{"formula": "AlCrGeSe5", "sg": "Cm", "xc": "r²SCAN+rVV10", "largest atomic magnetic moment [μB]": 2.91, "Js [T]": 0.00, "energetic preference for ferromagnetism over the lowest-lying alternative ordering [meV per magnetic atom]": -3}
{"formula": "Li3FeN2", "sg": "I-42d", "xc": "DFT (r2SCAN)", "largest atomic magnetic moment [μB]": 3.22, "Js [T]": 0.00, "energetic preference for ferromagnetism over the lowest-lying alternative ordering [meV per magnetic atom]": -646}
{"formula": "Mg2Ti3VN6", "sg": "P2/c", "xc": "DFT (r2SCAN)", "largest atomic magnetic moment [μB]": 1.37, "Js [T]": 0.00, "absolute DOS spin polarization at EF [%]": 0.00, "energetic preference for ferromagnetism over the lowest-lying alternative ordering [meV per magnetic atom]": -222}
{"formula": "Sr2Fe3PoO6", "sg": "Fmm2", "xc": "DFT (r2SCAN)", "largest atomic magnetic moment [μB]": 3.50, "Js [T]": 0.00, "energetic preference for ferromagnetism over the lowest-lying alternative ordering [meV per magnetic atom]": -445}
{"formula": "TiMn2C2", "sg": "P-3m1", "xc": "DFT (r2SCAN)", "largest atomic magnetic moment [μB]": 1.96, "Js [T]": 0.91, "absolute DOS spin polarization at EF [%]": 55, "energetic preference for ferromagnetism over the lowest-lying alternative ordering [meV per magnetic atom]": 8}
{"formula": "ordered Fe2AlGe0.5Si0.5", "sg": "P1", "xc": "DFT (r2SCAN)", "largest atomic magnetic moment [μB]": 1.98, "Js [T]": 0.81, "absolute DOS spin polarization at EF [%]": 45, "energetic preference for ferromagnetism over the lowest-lying alternative ordering [meV per magnetic atom]": 37}
{"formula": "Sr2NiFeN2", "sg": "P4_2/mnm", "xc": "DFT (r2SCAN)", "largest atomic magnetic moment [μB]": 2.08, "Js [T]": 0.00, "absolute DOS spin polarization at EF [%]": 0.00, "energetic preference for ferromagnetism over the lowest-lying alternative ordering [meV per magnetic atom]": -7.4}
{"formula": "Ti5SiSb2H2", "sg": "I4/mcm", "xc": "DFT (r2SCAN)", "remark": "the magnetic order is undecided", "largest atomic magnetic moment [μB]": 0.11, "Js [T]": 0.07, "absolute DOS spin polarization at EF [%]": 16, "energetic preference for ferromagnetism over the lowest-lying alternative ordering [meV per magnetic atom]": 2.8}
{"formula": "Ca3MoO5", "sg": "P-1", "xc": "DFT (r2SCAN)", "largest atomic magnetic moment [μB]": 1.08, "Js [T]": 0.00, "energetic preference for ferromagnetism over the lowest-lying alternative ordering [meV per magnetic atom]": -3}
{"formula": "MnInMoO4", "sg": "Imma", "xc": "r²SCAN+U", "largest atomic magnetic moment [μB]": 4.11, "Js [T]": 0.00, "energetic preference for ferromagnetism over the lowest-lying alternative ordering [meV per magnetic atom]": -63}
{"formula": "Co7B", "sg": "Im-3m", "xc": "DFT (r2SCAN)", "largest atomic magnetic moment [μB]": 2.10, "Js [T]": 1.84, "absolute DOS spin polarization at EF [%]": 59, "energetic preference for ferromagnetism over the lowest-lying alternative ordering [meV per magnetic atom]": 144}
{"formula": "GeV2Se5", "sg": "P-1", "xc": "r²SCAN+rVV10", "largest atomic magnetic moment [μB]": 1.92, "Js [T]": 0.27, "absolute DOS spin polarization at EF [%]": 99, "energetic preference for ferromagnetism over the lowest-lying alternative ordering [meV per magnetic atom]": 10}
{"formula": "ordered FeGe0.75Si0.25", "sg": "R3", "xc": "DFT (r2SCAN)", "largest atomic magnetic moment [μB]": 1.89, "Js [T]": 0.00, "absolute DOS spin polarization at EF [%]": 0.00, "energetic preference for ferromagnetism over the lowest-lying alternative ordering [meV per magnetic atom]": -25}
{"formula": "Li2CuFeRh4O9", "sg": "R3m", "xc": "r²SCAN+U", "remark": "the magnetic order is undecided", "largest atomic magnetic moment [μB]": 3.62, "Js [T]": 0.00}
{"formula": "V3O5", "sg": "Cmc2_1", "xc": "r²SCAN+U", "largest atomic magnetic moment [μB]": 1.45, "Js [T]": 0.65, "energetic preference for ferromagnetism over the lowest-lying alternative ordering [meV per magnetic atom]": 1.7, "observed": "V3O5 (P2/c): ordered moment = 1.28 μB (for V, 1.5 K, neutron powder diffraction)"}
{"formula": "LiScCr2Si2", "sg": "P4mm", "xc": "DFT (r2SCAN)", "largest atomic magnetic moment [μB]": 2.84, "Js [T]": 0.00, "absolute DOS spin polarization at EF [%]": 0.00, "energetic preference for ferromagnetism over the lowest-lying alternative ordering [meV per magnetic atom]": -239}